DFT results

According to DFT-r2SCAN, orthorhombic TaNbP₂ in No. 44 (-1.2% (010) biaxial strain) (remark: without LO-TO splitting) has an ω_max(Γ) of 407 cm⁻¹. According to SevenNet-l3i5 (machine-learned potential), hexagonal KMnI₃ in No. 194 (remark: without LO-TO splitting) has an ω_max(Γ) of 166 cm⁻¹. At the DFT (LDA) level, MgO (uniaxial strain ε = -0.8% along [111]) (remark: without LO-TO splitting) shows an ω_max(Γ) of 421 cm⁻¹. As measured, unstrained MgO (rocksalt, Fm-3m) has a highest zone-centre phonon of 396 cm⁻¹ (single crystal, 300 K, infrared spectroscopic ellipsometry). At the GFN1-xTB (tight binding) level, hexagonal MoWS₄ in No. 187 (+1% (0001) biaxial strain) (remark: doubtful: it relaxed to a cell whose proportions differ from the given one's by over 8%; without LO-TO splitting) shows an ω_max(Γ) of 438 cm⁻¹. At the MACE-MPA-0 (machine-learned potential) level, tetragonal HfSnO₄ in No. 109 (remark: without LO-TO splitting) shows an ω_max(Γ) of 746 cm⁻¹. According to SevenNet-0+D3(BJ) (machine-learned potential), InAlAsSb in Pmm2 (+0.75% biaxial strain in the (100) plane) (remark: without LO-TO splitting) has an ω_max(Γ) of 311 cm⁻¹. According to SevenNet-0+D3(BJ) (machine-learned potential), hexagonal MoSSe in No. 187 (remark: without LO-TO splitting) has an ω_max(Γ) of 436 cm⁻¹. In the lab, MoSSe (Janus 2H-type monolayer, P3m1) shows a highest zone-centre phonon of 444 cm⁻¹ (monolayer, 10 K, Raman). According to MACE-MPA-0 (machine-learned potential), Pb2TiNbO6 in P4/mmm (remark: without LO-TO splitting) has an ω_max(Γ) of 455 cm⁻¹. According to rigid-ion Morse (force field), rutile SnO₂ (+0.75% [100]/[001] shear strain) (remark: without LO-TO splitting) has an ω_max(Γ) of 857 cm⁻¹. In experiments on unstrained SnO2 (P42/mnm), the highest zone-centre phonon is 781 cm⁻¹ (Raman). At the DFT-PBEsol level, trigonal InGaAsSb in No. 156 (remark: without LO-TO splitting) shows an ω_max(Γ) of 237 cm⁻¹. According to rev-vdW-DF2, rocksalt PbSe (remark: without LO-TO splitting) has an ω_max(Γ) of 49 cm⁻¹. In the lab, PbSe (Fm-3m) shows a zone-centre TO phonon of 5.4 meV (far-infrared reflection). According to MACE-MPA-0+D3(BJ) (machine-learned potential), rhombohedral InAlPSb in No. 160 (uniaxial strain ε = -1% along [112̄0]) (remark: without LO-TO splitting) has an ω_max(Γ) of 429 cm⁻¹.